Computed values

crystal, space group, case, functional, result, measured
Na2Li2TiS2O2, C2/m, at 4 GPa, r²SCAN, unit-cell edge length a 11.46 Å; unit-cell edge length b 3.219 Å; cell parameter along the c axis 7.798 Å; mass density 2.903 g/cm3; average nearest-neighbor distance ⟨d_NN⟩ 2.082 Å; minimum first-shell distance around O 1.833 Å, -
TiCuB, "P-3m1, no. 164", +1.5% isotropic strain within the (0001) plane, r²SCAN, unit-cell edge length a 3.031 Å; cell parameter along the c axis 8.886 Å; mass density 5.744 g/cm3; average nearest-neighbor distance ⟨d_NN⟩ 2.183 Å; minimum first-shell distance around B 1.750 Å; distance from boron to the furthest atom in its first coordination sphere 1.750 Å, -
KRuO3, "R-3, no. 148", +3% isotropic strain within the (0001) plane, r²SCAN, unit-cell edge length a 5.534 Å; cell parameter along the c axis 16.96 Å; mass density 4.167 g/cm3; average nearest-neighbor distance ⟨d_NN⟩ 2.102 Å; minimum first-shell distance around Ru 1.970 Å; distance from ruthenium to the furthest atom in its first coordination sphere 1.973 Å, -
HfTe, "I41md, no. 109", -, r²SCAN, unit-cell edge length a 3.784 Å; cell parameter along the c axis 13.08 Å; mass density 10.86 g/cm3; average nearest-neighbor distance ⟨d_NN⟩ 2.887 Å, -
Ni7Si, "Fm-3m, no. 225", -, PBEsol, unit-cell edge length a 6.932 Å; mass density 8.751 g/cm3; average nearest-neighbor distance ⟨d_NN⟩ 2.451 Å, -
Rb2CuNiCl6, P-3m1, +1% biaxial strain in the (0001) plane, r²SCAN, unit-cell edge length a 7.030 Å; cell parameter along the c axis 5.888 Å; mass density 3.334 g/cm3; average nearest-neighbor distance ⟨d_NN⟩ 2.631 Å; minimum first-shell distance around Cl 2.407 Å; distance from chlorine to the furthest atom in its first coordination sphere 2.428 Å, -
TiIn2AlO6, R3, -1% biaxial strain in the (0001) plane, r²SCAN, unit-cell edge length a 5.202 Å; cell parameter along the c axis 13.89 Å; mass density 6.132 g/cm3; average nearest-neighbor distance ⟨d_NN⟩ 1.968 Å; minimum first-shell distance around In 2.110 Å; distance from indium to the furthest atom in its first coordination sphere 2.302 Å, -
beta-Nb2C, P-31m, -, r²SCAN, unit-cell edge length a 5.430 Å; cell parameter along the c axis 4.946 Å; mass density 7.803 g/cm3; average nearest-neighbor distance ⟨d_NN⟩ 2.188 Å; minimum first-shell distance around Nb 2.185 Å; distance from niobium to the furthest atom in its first coordination sphere 2.209 Å, "a = 5.417, c = 4.972 Å (hexagonal); Nb2C (Fe2N type, P63/mmc): density = 7800 kg/m³"
andalusite (Al2SiO5), -, -, r²SCAN, unit-cell edge length a 7.783 Å; unit-cell edge length b 7.893 Å; cell parameter along the c axis 5.558 Å; mass density 3.152 g/cm3; average nearest-neighbor distance ⟨d_NN⟩ 1.701 Å; minimum first-shell distance around Si 1.620 Å, "a = 7.792, b = 7.896, c = 5.553 Å (back-reflection Weissenberg X-ray, on the paper's own axes), density = 3.2 g/cm³ (andalusite)"
KMnBiCl6, "P312, no. 149", "spin-polarized, FM", r²SCAN, unit-cell edge length a 6.848 Å; mass density 3.138 g/cm3; average nearest-neighbor distance ⟨d_NN⟩ 2.631 Å, -
Nb2VAu2, "I4/mmm, no. 139", -, r²SCAN, unit-cell edge length a 3.309 Å; cell parameter along the c axis 15.33 Å; mass density 12.48 g/cm3; average nearest-neighbor distance ⟨d_NN⟩ 2.779 Å, -
ordered Hf0.8Ti0.2SeTe, "P3m1, no. 156", +1.5% strain applied along the [1-100] axis, r²SCAN+rVV10, unit-cell edge length a 3.857 Å; cell parameter along the c axis 32.43 Å; mass density 7.197 g/cm3; average nearest-neighbor distance ⟨d_NN⟩ 2.730 Å; minimum first-shell distance around Se 2.568 Å; distance from selenium to the furthest atom in its first coordination sphere 2.698 Å, -